DFT results

1. monoclinic NaLiPdF5 (C2/c): r²SCAN atomic volume 13.3 Å³ per atom
2. monoclinic LiTaN2 (C2/c): r²SCAN atomic volume 10.2 Å³ per atom
3. triclinic C14H10Hg2S2 (P-1): r2SCAN+rVV10 atomic volume 11.9 Å³ per atom
4. RbIn2Sn2Cl7 (Imm2): r2SCAN+rVV10 atomic volume 32.6 Å³ per atom
5. tetragonal LaAg2Zn4 (I4/mmm): r²SCAN atomic volume 18.1 Å³ per atom
6. trigonal Ca3YAl8 (P3m1): r²SCAN atomic volume 20.9 Å³ per atom
7. tetragonal strontium gallate (I-42d): r²SCAN atomic volume 13.4 Å³ per atom; vs observed: SrGa2O4 (P21/c): volume 14.42 Å³/atom (diffraction)
8. rhombohedral Sr2LaSbO6 (R-3): r²SCAN atomic volume 15.2 Å³ per atom